When CsGa2KS4 in I422 is calculated with DFT (PBEsol), the V/N is 25.0 Å^3/atom.

When 4H-CSi (initially P63mc) is calculated with DFT (PBEsol), the V/N is 10.4 Å^3/atom. Measurements on CSi (R3m) find a volume of 10.33 Å³/atom (diffraction).

We ran MACE-MPA-0 (machine-learned potential) on NbO3Rb in R3m and found that its V/N is 14.4 Å^3/atom. Experiment gives NbO3Rb (P-1) a volume of 17.24 Å³/atom (diffraction).

We ran DFT (PBEsol) on RhPtCu4 in P4/mmm and found that its V/N is 12.4 Å^3/atom.

We ran DFT (PBEsol) on LaNi in C2/m and found that its V/N is 24.8 Å^3/atom.

When La2NiSi3 in Pmm2 is calculated with SevenNet-l3i5 (machine-learned potential), the V/N is 21.0 Å^3/atom.

We ran PET-MAD-S 1.6 (machine-learned potential) on B2Ga2P3Sb in R3m and found that its V/N is 17.4 Å^3/atom.

We ran HISS on hcp In and found that its V/N is 26.6 Å^3/atom. As measured, In (I4/mmm) has a volume of 26.14 Å³/atom (diffraction).

When PtGe2 in Pnnm (+2% biaxial strain in the (001) plane) is calculated with HISS, the V/N is 17.7 Å^3/atom. When unstrained PtGe2 (Pnnm) is measured, the volume is 17.39 Å³/atom (diffraction).

When AlO6Sr2V in Fm-3m is calculated with DFT (PBEsol), the V/N is 10.8 Å^3/atom.

We ran DFT-LDA on K3O4V in Imm2 and found that its V/N is 17.7 Å^3/atom. Experimentally, K3O4V (I-42m) has a volume of 17.82 Å³/atom (diffraction).

When MgY2HfO6 in R3 is calculated with HSE06 hybrid DFT, the V/N is 12.7 Å^3/atom.